r²SCAN+rVV10 predicts that eskolaite (chromium(III) oxide) has a second-order elastic constant C33 of 362 GPa, a second-order elastic constant C44 of 158 GPa and a second-order elastic constant C66 of 107 GPa. As measured, it has a C33 of 362 GPa (eskolaite, 298 K) and a C44 of 159 GPa (single crystal).

HSE06+D3 gives chalcopyrite zinc silicon arsenide [I-42d, no. 122] a unit-cell parameter a of 5.554 Å and a c of 10.785 Å. In the lab, it shows a = 5.61, c = 10.88 Å.

r²SCAN predicts that Gd3Ga5O12 garnet has a spin moment per Gd atom of 6.88 μB.

HSE06+D3 predicts that orthorhombic potassium chlorate(VII) has a calculated E_gap of 8.21 eV. Experiment gives KClO4 (Pnma) a band gap of 6.0 eV (approximate value).

r²SCAN-L gives strontium digermanide (SrGe2) [P-3m1, no. 164] a heat of formation of -0.54 eV/atom.

HSE06+D3 predicts that EuK2GeSe5 [P2_1/c, no. 14] has a heat of formation of -1.21 eV/atom.

GGA-PBEsol gives hafnium tin carbide MAX phase a volume per atom of 16.9 A^3/atom.

r²SCAN+U, at 300 K with vibrations gives CrLiGe2O6 pyroxene a volume per atom of 11.0 A^3/atom. Experimentally, it has a volume of 10.79 Å³/atom (295 K, diffraction).

r²SCAN+D4 predicts that Nb2CuTl3Se12 [P2_1/c, no. 14] has a unit-cell parameter a of 9.691 Å, a cell length b of 13.440 Å, a c of 17.143 Å and a lattice parameter β of 118.20 °.

LAK gives inverse spinel NFO [Imma, no. 74] (remark: without LO-TO splitting) a maximum zone-center phonon frequency (no LO-TO splitting) of 678 cm^-1. In the lab, NiFe2O4 (spinel, Fd-3m) shows a highest zone-centre phonon of 700 cm⁻¹ (powder, Raman).

LAK predicts that Na6Si3OS8 [P2_1/c, no. 14] has a heat of formation of -1.39 eV/atom.

GGA-PBEsol gives half-Heusler CoHfSb a volume per atom of 17.9 A^3/atom.